Calculated properties

Within SevenNet-l3i5 (machine-learned potential), Li2TaNbO6 (C2) (+0.5% biaxial strain in the (100) plane) is found to have a V/N of 12.8 Å^3/atom.
Zr3Al3C5 (P63/mmc) (-2.4% biaxial strain in the (11-20) plane) was studied in PET-OMat-S (machine-learned potential), where its elastic strain energy equals 18.88 meV per atom and its mean in-plane stress σ∥ (positive = tensile) equals -10.60 GPa.
BaSrNb2O6 (P4/mmm) was studied in r²SCAN, where its V/N equals 13.5 Å^3/atom.
Within GGA-PBE, Sn3Si3C4Ge2 (P3m1) (at 5 GPa) is found to have a lattice constant a of 3.297 Å, a c-axis length of 20.32 Å, a theoretical density of 5.499 g cm⁻³, a mean nearest-neighbour (NN) spacing of 2.123 Å, a minimum first-shell distance around Sn of 2.093 Å and a maximum first-shell bond length around tin of 3.297 Å.
Within GGA-PBE, HfSiN2 (P-6m2) is found to have a density of states at the Fermi energy of 0.104 states/eV per atom.
Fe6As2P (Imm2) was studied in GGA-PBE, where its enthalpy of formation equals -0.23 eV per atom.
Within rev-vdW-DF2, Pb2SSe (P4/nmm) is found to have a V/N of 27.9 Å^3/atom.
KBiHf2O6 (Pmm2) (+3% uniaxial strain along [100]) was studied in r²SCAN, where its computed band gap equals 3.69 eV.
Within HSE06@PBE, LaYIn2O6 (P3m1) is found to have a computed band gap of 2.75 eV.
Within DFT-LDA, MoSSe (P-6m2) (+2% uniaxial strain along [11-20]) is found to have a hole eff. mass (directional harmonic avg.) of 0.767 m₀.
Within GGA-PBEsol, Sn2CGe (R3m) is found to have an enthalpy of formation of 0.34 eV per atom.
Within TPSS, Zr10AlPb6Sn (P-31m) is found to have an enthalpy of formation of -0.41 eV per atom.
zinc blende gallium nitride was studied in GGA-PBEsol, where its K0 equals 188 GPa. Experiment gives GaN (hexagonal, P63mc) a bulk modulus of 188 GPa.
Mn3FeSi4 (R3) was studied in DFT-LDA, where its lattice constant a equals 6.255 Å, its c-axis length equals 7.625 Å, its theoretical density equals 6.420 g cm⁻³, its mean nearest-neighbour (NN) spacing equals 2.244 Å, its minimum first-shell distance around Mn equals 2.251 Å and its maximum first-shell bond length around manganese equals 2.724 Å.
Within mBJ, ZrSi5C4Ge2 (R3) is found to have a computed band gap of 0.98 eV.
Within PET-OMAD-S (machine-learned potential), rhodium silicide (RhSi) (P21/c) (-2.25% biaxial strain in the (001) plane) is found to have a V/N of 12.8 Å^3/atom. In experiments on unstrained RhSi (P21/c), the volume is 13.04 Å³/atom (diffraction).
WCo2Cu (P3m1) was studied in PW91 (remark: doubtful: it includes the strain energy of another functional's geometry), where its enthalpy of formation equals 0.31 eV per atom.
YInGa2O6 (P-3m1) was studied in PBE0, where its computed minimum direct band gap equals 4.567 eV.
iron palladium (FePd) (P-6m2) was studied in GGA-PBEsol, where its mean density of states in a window of roughly ±0.2 eV centred on EF equals 0.887 states/eV per atom, its mean carrier speed at the Fermi energy equals 3.440 10⁵ m/s, its spin polarization near the Fermi level equals -68.36 %, its shear modulus (VRH average) equals 73.95 GPa, its E_Hill equals 196.9 GPa and its c11 equals 299.5 GPa.
Within PBE0, TaBiV2O10 (Pm) (at 6 GPa) is found to have a computed minimum direct band gap of 2.832 eV.
cubic lanthanum aluminate (+2.25% shear strain between [110] and [001]) was studied in PBE0@PBE, where its computed band gap equals 5.75 eV. Measurements on unstrained LaAlO3 (R-3c) find a band gap of 5.6 eV (single crystal, optical measurement).
sodium hexafluorogallate (Na3GaF6) (Fm-3m) was studied in SCAN (remark: doubtful), where its hole eff. mass (directional harmonic avg.) equals 3.254 m₀.
Within EAM (force field), WMo2Al (Ama2) (-2.4% uniaxial strain along [001]) is found to have a V/N of 16.4 Å^3/atom.
Within revPBE, TaReS4 (P-6m2) (remark: doubtful: it includes the strain energy of another functional's geometry) is found to have an enthalpy of formation of -0.56 eV per atom.